How well do first-principles methods describe Pb2Cu(OH)4Cl2 (P4mm)?

Density. Calculations give 5.51 g/cm³ with r2SCAN+U+rVV10, 5.392 g/cm³ with r2SCAN, 5.51 g/cm³ with r2SCAN+rVV10 and 5.524 g/cm³ with PBEsol. Measurements give 5.48 g/cm³ (diaboleite, single crystal, calculated from measured cell, X-ray cell), 5.41 g/cm³ (diaboleite, calculated from unit cell, X-ray) and 5.42 g/cm³ (diaboleite, single crystal, microbalance).

Highest zone-center phonon (calculated without LO-TO splitting). Calculations give 3626 cm⁻¹ with r2SCAN+rVV10. In the lab it is 3525 cm⁻¹ (Raman microprobe at 633 nm).